Cd2PdY3 (P4/mmm)
functional: PBEsol
remark: without LO-TO splitting
ω_max(Γ): 167 1/cm

γ-Ge3N4 (Fd-3m), at 2.5 GPa
functional: r2SCAN
remark: without LO-TO splitting
ω_max(Γ): 867 1/cm
experimental value: Ge3N4 (Fd-3m) at ambient pressure: highest zone-centre phonon 856 cm⁻¹ (powder, Raman spectroscopy)